DFT results

Formula & Symmetry & Case & Functional & Remark & Result & measured \\
\hline
Pb$_{2}$BiNbO$_{6}$ & P4/mmm & - & PBEsol & - & average volume per atom 15.0 Å^3/atom & - \\
tetragonal zircon BiVO$_{4}$ & I4$_{1}$/amd & - & DD-PBE0 & - & calculated smallest direct gap 3.976 eV & - \\
perovskite YGaO$_{3}$ & Pnma & - & HSE06 & - & a-axis lattice constant 5.529 angstrom; lattice parameter b 7.539 angstrom; length of lattice vector c 5.249 angstrom; density ρ 6.272 g/cm3; mean NN distance 2.029 angstrom; average distance from Ga to its 6 nearest neighbors 1.988 angstrom & - \\
CsNaZn$_{2}$P$_{2}$ & P$\bar{3}$m1 & - & r²SCAN & - & a-axis lattice constant 4.052 angstrom; length of lattice vector c 10.08 angstrom; density ρ 4.039 g/cm3; mean NN distance 2.703 angstrom & - \\
HfV$_{2}$N & P4/nmm & - & optB88-vdW & - & density of states within about 0.2 eV of the Fermi energy 0.878 states/eV per atom & - \\
Mg$_{2}$Ta$_{2}$O$_{7}$ & Fd$\bar{3}$m & - & r2SCAN+D3(BJ)-ATM & - & heat of formation -2.94 eV atom⁻¹ & - \\
InAl$_{3}$N$_{2}$As$_{2}$ & P3m1 & - & r²SCAN & - & average volume per atom 17.4 Å^3/atom & - \\
Hg$_{3}$Zn$_{2}$S$_{5}$ & R3m & - & PBEsol & - & lowest optical-branch frequency at the BZ center (negative for an imaginary mode) 20.82 1/cm; κ$_{ph}$(300 K) perpendicular to the c axis 1.367 W m-1 K-1 & - \\
Mg$_{4}$Pd$_{3}$In & P4/mmm & - & vdW-DF-C09 & - & density of states within about 0.2 eV of the Fermi energy 0.349 states/eV per atom & - \\
KO$_{3}$ & P2$_{1}$ & - & LDA & doubtful: differences from other cells or methods may come from unequal k-meshes, smearings or other settings & lowest optical-branch frequency at the BZ center (negative for an imaginary mode) 34.47 1/cm & - \\
YSc$_{2}$AlInN$_{5}$ & Cm & - & PET-OMAD-S+D3(BJ) (machine-learned potential) & - & bulk modulus B$_{0}$ 193 GPa & - \\
HfFeIrGa & F-43m & - & LDA & - & average volume per atom 14.0 Å^3/atom & - \\
beta1-Cu3Al & Fm-3m & +2% uniaxial strain along [001] & AM05 & without LO-TO splitting & top zone-centre optical mode 302 1/cm & - \\
HfAl$_{2}$Si & I$\bar{4}$m2 & - & TPSS & - & heat of formation -0.40 eV atom⁻¹ & - \\
InGa$_{5}$P$_{3}$As$_{3}$ & P3m1 & - & r²SCAN & - & lowest optical-branch frequency at the BZ center (negative for an imaginary mode) 37.24 1/cm; Tr(κ$_{L}$)/3 at room temperature 23.52 W m-1 K-1; κ$_{ph}$(300 K) perpendicular to the c axis 27.86 W m-1 K-1; isotopically pure lattice thermal conductivity κ$_{pure}$ at room temperature, averaged over x, y and z 24.04 W m-1 K-1 & - \\
MoNi3 & P63/mmc & - & LDA & doubtful: it includes the strain energy of another functional's geometry & E − E(I4/mmm) 35.94 meV/atom & - \\
K2NaSbS2Se2 & Fmm2 & - & r²SCAN & - & average high-frequency dielectric constant 4.196; orientationally averaged refractive index in the long-wavelength limit 2.048 & - \\
Ga$_{5}$NP$_{3}$As & Imm2 & - & r²SCAN & - & lowest optical-branch frequency at the BZ center (negative for an imaginary mode) 71.04 1/cm; Tr(κ$_{L}$)/3 at room temperature 17.27 W m-1 K-1; isotopically pure lattice thermal conductivity κ$_{pure}$ at room temperature, averaged over x, y and z 17.60 W m-1 K-1 & - \\
cubic ReO3 & Pm-3m & at 3 GPa & r²SCAN & without LO-TO splitting & top zone-centre optical mode 729 1/cm & - \\
MgPb$_{4}$Se$_{2}$S$_{3}$ & Imm2 & - & PBEsol & - & average distance from Se to its 6 nearest neighbors 2.977 angstrom & - \\
Cs$_{2}$KRbPt$_{2}$C$_{4}$ & Cm & -3% biaxial strain parallel to (010) & PET-OMat-S (machine-learned potential) & - & average volume per atom 27.1 Å^3/atom & - \\
Bi$_{2}$Te$_{3}$ & Cm & - & rVV10 & - & average volume per atom 36.6 Å^3/atom & Bi2Te3 (R-3m): volume 33.95 Å³/atom (diffraction) \\
SnPb3STeSe2 & Pmm2 & -1% uniaxial strain along [100] & HSE06 & - & calculated bandgap 0.63 eV & - \\
Hf3TiO8 & C2/m & -0.8% biaxial strain in the (001) plane & r2SCAN+D3(BJ) & - & lowest optical-branch frequency at the BZ center (negative for an imaginary mode) 73.95 1/cm; average high-frequency dielectric constant 4.948; orientationally averaged refractive index in the long-wavelength limit 2.224 & - \\